{"formula": "NaLaZn4P4", "sg": "P2/m", "xc": "HSE06@PBE", "theoretical E_g [eV]": 1.04}
{"formula": "orthorhombic Mo₂Si₄WZr", "sg": "Pmm2", "case": "W-site Ta (Ta_W), 1 of 4 replaced", "xc": "r²SCAN", "DOS within ~0.4 eV of E_F [states/eV per atom]": 0.457}
{"formula": "LaAgO2", "sg": "R-3m", "xc": "HSE06@PBE", "theoretical E_g [eV]": 4.19}
{"formula": "monoclinic ordered Sc₀.₆Al₀.₄N", "sg": "C2/m", "xc": "r²SCAN", "cell volume per atom [Å³ per atom]": 10.2}
{"formula": "(111) cubic ordered Mg₀.₇₅Cd₀.₂₅ surface", "sg": "Pm-3m", "case": "film thickness 10.0 Å", "xc": "PBE", "remark": "doubtful: it includes the strain energy of another functional's geometry", "surface energy γ [J m-2]": 0.45}
{"formula": "cubic RuTeTi", "sg": "F-43m", "xc": "PET-OMat-S (machine-learned potential)", "cell volume per atom [Å³ per atom]": 19.2}
{"formula": "orthorhombic Ge₂HfO₁₆SiSn₄", "sg": "Fmmm", "xc": "PBE", "theoretical largest spacing between adjacent energy levels near the Fermi level [eV]": 1.076, "theoretical E_gap (HOMO-LUMO) [eV]": 1.076}
{"formula": "(001) orthorhombic NiO₂Sr surface", "sg": "Cmcm", "case": "film thickness 7.4 Å", "xc": "PBEsol", "ionization potential (IP) [eV]": 3.39}
{"formula": "(001) tetragonal H₄Li₄Rh surface", "sg": "I4/m", "case": "film thickness 4.0 Å", "xc": "revPBE", "remark": "doubtful: it includes the strain energy of another functional's geometry", "surface energy γ [J m-2]": 0.62}
{"formula": "(0001) hexagonal CrN₃Sr₃ surface", "sg": "P6₃/m", "case": "film thickness 5.3 Å", "xc": "r²SCAN", "remark": "doubtful", "ionization potential (IP) [eV]": 2.27}
{"formula": "cubic AsRh₂", "sg": "Fm-3m", "case": "As-site Sb (Sb_As), x_Sb = 12.5%", "xc": "LAK", "DOS within ~0.4 eV of E_F [states/eV per atom]": 0.372}
{"formula": "AgBiClP", "case": "P-site S (S_P) in a sheet, +1% in-plane biaxial strain, 25% S doping", "xc": "BLYP", "remark": "doubtful", "work function Φ [eV]": 3.57}
{"formula": "(110) cubic CoNbPb surface", "sg": "F-43m", "case": "film thickness 4.2 Å", "xc": "PBE", "work function Φ [eV]": 3.90}
{"formula": "TaTiSi2", "case": "(100) film, about 10 Å thick (on the ordered crystal's own axes)", "xc": "r²SCAN", "work function Φ [eV]": 4.05}
{"formula": "(110) cubic GaLi₂Pd surface", "sg": "F-43m", "case": "film thickness 12.8 Å", "xc": "PBEsol", "average nearest-neighbor distance ⟨d_NN⟩ [Å]": 2.544, "slab thickness d between the centres of the outermost atoms [Å]": 11.25, "minimum interatomic distance [Å]": 2.476}
{"formula": "CaClF", "case": "neutral vacancy on the F sublattice (V_F) (site 1 of 3) in a sheet, 36-atom host supercell", "xc": "PBE+D3", "remark": "doubtful", "work function Φ [eV]": 2.86}
{"formula": "(100) orthorhombic CuLiS₂ surface", "sg": "Pnnm", "case": "film thickness 11.7 Å", "xc": "PBE", "EA [eV]": 5.32}
{"formula": "VFe", "case": "(110) film, about 10 Å thick, with Ti for the outermost V", "xc": "PBEsol", "work function Φ [eV]": 4.30}
{"formula": "(100) orthorhombic O₄TiV surface", "sg": "Cmmm", "case": "film thickness 9.8 Å", "xc": "PBE", "average nearest-neighbor distance ⟨d_NN⟩ [Å]": 1.869, "slab thickness d between the centres of the outermost atoms [Å]": 8.984, "minimum interatomic distance [Å]": 1.783}
{"formula": "Ta4Nb2O15", "sg": "Cm", "xc": "HSE06@PBE", "theoretical E_g [eV]": 4.76}
{"formula": "(100) tetragonal AlCo₂Pt surface", "sg": "I4/mmm", "case": "film thickness 5.5 Å", "xc": "EAM (force field)", "surface energy γ [J m-2]": 1.95}
{"formula": "P-Cu₂S₄W", "case": "2D sheet, layer count 3", "xc": "HSE06", "ionization potential (IP) [eV]": 6.45}
{"formula": "face-centered cubic Pt", "experiment": "bulk modulus 276 GPa (fcc)", "xc": "PW91", "compression modulus [GPa]": 249}
{"formula": "(100) monoclinic CdMgO₃Zn surface", "sg": "P2₁/m", "case": "film thickness 16.4 Å", "xc": "PBEsol", "surface energy γ [J m-2]": 1.83}
{"formula": "L10 FeNi", "experiment": "Fe0.5Ni0.5 (alloy, Fm-3m): saturation moment per atom 1.69 μB (experimental value quoted from Swartzendruber et al.)", "xc": "LDA", "net spin moment [μB/atom]": 1.51}
{"formula": "(0001) C40 Ge₂Ta surface", "case": "film thickness 6.7 Å", "xc": "PET-OMat-S (machine-learned potential)", "surface energy γ [J m-2]": 1.51}
{"formula": "PtSe₂", "case": "neutral vacancy on the Pt sublattice (V_Pt) in a sheet, supercell size: 36 atoms, chemical potential limit: Pt-rich", "xc": "optB88-vdW", "remark": "doubtful: it includes the strain energy of another functional's geometry", "formation energy [eV]": 3.04}
{"formula": "(110) tetragonal BCa₃N₃ surface", "sg": "P4/mmm", "case": "film thickness 10.0 Å", "xc": "HSE06@PBE", "ionization potential (IP) [eV]": 3.47}
{"formula": "B20 AuBe", "case": "neutral B at an interstitial site (Bᵢ), supercell size: 32 atoms, chemical potential limit: Be-rich", "xc": "revTPSS", "remark": "doubtful: it includes the strain energy of another functional's geometry", "formation energy [eV]": 1.56}
{"formula": "FeTeS", "sg": "Pmn21", "case": "(100) surface, 5.4 Å film", "xc": "PBEsol", "remark": "doubtful", "work function Φ [eV]": 4.80}
{"formula": "(10-11) 2H-Ge surface", "case": "10.7 Å slab, dangling bonds saturated with H", "xc": "HSE06", "theoretical lowest direct band-gap energy E_dir [eV]": 1.349}
{"formula": "(110) zinc-blende Si₀.₅Ge₀.₅ surface", "case": "7.9 Å slab, dangling bonds saturated with H", "experiment": "Si0.5Ge0.5 (alloy, amorphous): optical gap 1.43 eV (film, hydrogenated a-Si,Ge:H, about 50 at.% Ge, magnetron sputtered, Tauc plot)", "xc": "HSEsol", "theoretical E_g [eV]": 1.83}